Computed values

Compound & Symmetry & System & measured & Theory & Result \\
\hline
tetragonal SrSnO3 & - & - & - & HSE06 hybrid DFT & heat of formation -2.31 eV/atom \\
NbIr2Al3 & P4/mmm & - & - & PET-OMat-S (machine-learned potential) & atomic volume 14.8 Å³ per atom \\
Co4Al3Si & P4/mmm, No. 123 & - & - & r2SCAN meta-GGA & elastic tensor component C13 145.7 GPa; elastic tensor component C33 297.4 GPa; elastic tensor component C44 153.2 GPa; max. atomic spin moment ms 0.725 μB; μ_orb of the most magnetic element 0.008 μB; Poisson's ratio νH in the Hill approximation 0.249 \\
Y3Ni4Si4 & Immm, No. 71 & - & - & DFT (PBEsol) & heat of formation -0.84 eV/atom \\
CsCuCoS2 & I-4m2, No. 119 & +4.5% uniaxial strain along [001], other dimensions held & - & DFT (PBEsol) & mean NN distance 2.562 angstrom; min. Co–1NN distance 2.310 angstrom; maximum distance from Co to its first-shell neighbors 2.310 angstrom \\
CrTi2HfN4 & Cmmm, No. 65 & - & - & DFT (PBEsol) & DOS within ~0.2 eV of EF 0.396 states/eV per atom; spin polarization around the Fermi energy -17.83 %; modulus of rigidity (Hill average) 186.2 GPa; modulus of elasticity (Hill average) 459.8 GPa; max. atomic spin moment ms 1.451 μB; Poisson's ratio νH in the Hill approximation 0.235 \\
FePt3 & P4/mmm, No. 123 & - & FePt3 (Pm-3m): volume = 14.42 Å³/atom (diffraction) & HSE06 hybrid DFT & atomic volume 14.6 Å³ per atom \\
ZrTiVN3 & P3m1, No. 156 & +0.8% biaxial strain in the (0001) plane & - & DFT (PBEsol) & DOS within ~0.2 eV of EF 0.522 states/eV per atom; energy relative to the unstrained structure 1.756 meV/atom; average of the two in-plane principal stresses (tension taken as positive) 3.751 GPa \\